First-principles data

[DFT-r2SCAN] orthorhombic TiHfGe2Si2 (F222, #22), +1.2% biaxial strain parallel to (001): volume per atom = 16 Å³ per atom
[DFT-r2SCAN] TiO2-II (Pbcn), -3% uniaxial strain along [010]: volume per atom = 10 Å³ per atom; vs experiment: unstrained TiO2 (P42/mnm): volume = 10.41 Å³/atom (diffraction)
[SevenNet-l3i5 (machine-learned potential)] Fe3CoPdNi (Cm), +2.4% uniaxial strain along [001]: volume per atom = 12 Å³ per atom
[DFT-PBE] trigonal Mo2WZrN4 (P-3m1, #164), -1% biaxial strain parallel to (11-20): volume per atom = 10 Å³ per atom
[PET-OMAD-S (machine-learned potential)] orthorhombic ordered HfSi0.75Ge0.25 (Cmmm, #65): volume per atom = 17 Å³ per atom
[DFT-PBE] monoclinic W2Nb4C3 (C2/m, #12): volume per atom = 14 Å³ per atom
[DFT-r2SCAN] dhcp aluminium, +3% biaxial strain parallel to (0001): volume per atom = 16 Å³ per atom; vs experiment: unstrained Al (Fm-3m): volume = 16.41 Å³/atom (diffraction)
[PET-MAD-S 1.6 (machine-learned potential)] CuIn (R-3m), at 5 GPa: volume per atom = 17 Å³ per atom